As measured, Co (P63/mmc) has a band gap of 0 eV (a metal, no gap). We ran HSE on α-Co [P63/mmc] and found that its calculated band gap is 0.00 eV.
We ran TASK on Ac2SeTeCl2 [P-3m1] and found that its mean electron effective mass is 0.39 m_e.
When Ca2Ru2N3 [C2/m] is calculated with GGA-PBEsol, the calculated band gap is 0.00 eV.
We ran LDA on UPb2 [Cmmm] (remark: doubtful: it includes the strain energy of another functional's geometry) and found that its formation energy is 0.31 eV/atom.
When FeCo4Si2 [R-3m] is calculated with BLYP, the density of states within about 0.2 eV of the Fermi level is 0.530 states/eV per atom, the spin polarisation near the Fermi level is -22.05 % and the largest spin moment on one atom is 2.547 μB.
When PtNiGe2 [Pm] (biaxial ε∥ = +1.2%, (100) plane) is calculated with PET-OMat-S (machine-learned potential), the volume is 15.5 Å³/atom.
We ran SCAN on MgTiCl6 [R-3] (remark: doubtful: it includes the strain energy of another functional's geometry) and found that its formation energy is -1.92 eV/atom.
We ran GGA-PBEsol on Ni2CuSe6 [C2/m] (+1% uniaxial strain along [010]) (remark: doubtful: the k-mesh, or the interpolation on it, may be too coarse) and found that its energy relative to the unstrained cell is 0.573 meV/atom and its uniaxial stress, positive in tension is 1.007 GPa.
We ran mTASK on CuInSiTe4 [I-4] and found that its mean electron effective mass is 0.26 m_e.
Experimentally, Bi2Se3 (tetradymite type, R-3m) has a band gap of 0.28 eV. When Bi2Se3 [P31c] is calculated with HSE, the calculated band gap is 1.31 eV.
When UWB4 [Cmmm] is calculated with LDA, the largest spin moment on one atom is 0.000 μB.
When MnAlSi [Pnma] is calculated with r2SCAN+rVV10, the formation energy is -0.30 eV/atom.
When TaMo2WTe8 [Imm2] is calculated with HSE, the calculated band gap is 0.00 eV.
When Ba3Fe2CuO8 [Pmmm] is calculated with CHGNet 0.3.0 (machine-learned potential), the lowest optical phonon at the zone centre (negative if imaginary) is -100.9 cm⁻¹.
When GeSi4C5 [P3m1] (in the unit cell of SnSi4C5) is calculated with HSE, the calculated smallest direct gap is 3.978 eV.
When ZrTiSn2S8 [C2/m] is calculated with r²SCAN (remark: doubtful), the hole mass (harmonic mean over directions) is 0.432 m_e.
We ran HSE on Rh8Al5Ga3 [P1] (P1 atomic arrangement with 50% mixed pairs) (remark: doubtful: it includes the strain energy of another functional's geometry) and found that its energy relative to the P1 order with 58% unlike pairs is -0.857 meV/atom.
When Ir3Sn4 [C2/m] (-3.6% [100] uniaxial strain) is calculated with GGA-PBEsol, the longest distance from Sn to its first shell of neighbours is 2.961 Å and the mean transverse strain is 1.191 %.
We ran r2SCANh on K2Fe2AlGaH12 [C2] (biaxial ε∥ = +1.5%, (001) plane) and found that its calculated smallest direct gap is 2.875 eV.
When O1-NiO2 [P-3m1] (+2.25% shear strain between [11-20] and [1-100]) is calculated with HSE06+D3, the calculated smallest direct gap is 2.806 eV, the energy relative to the unstrained cell is 2.523 meV/atom and the shear stress is 3.541 GPa.
Measurements on unstrained Ni2In3 (P-3m1) find a volume of 17.65 Å³/atom (diffraction). We ran SG4 on Ni2In3 [P-3m1] (-1.2% uniaxial strain along [0001]) and found that its volume is 17.3 Å³/atom.
When CoNi3 [P-6m2] (biaxial ε∥ = +1.5%, (0001) plane) is calculated with r2SCAN+rVV10, the volume is 10.7 Å³/atom.
When Ta5Nb5Mn2 [Pmm2] (Pmm2 order with 34% unlike pairs) is calculated with MACE-MPA-0 (machine-learned potential), the formation energy is -0.03 eV/atom.
When FePt3Pd3 [Cm] (in the unit cell of FeCo3Pd3) is calculated with GGA-PBEsol, the density of states within about 0.2 eV of the Fermi level is 1.135 states/eV per atom, the spin polarisation near the Fermi level is -2.10 % and the largest spin moment on one atom is 2.841 μB.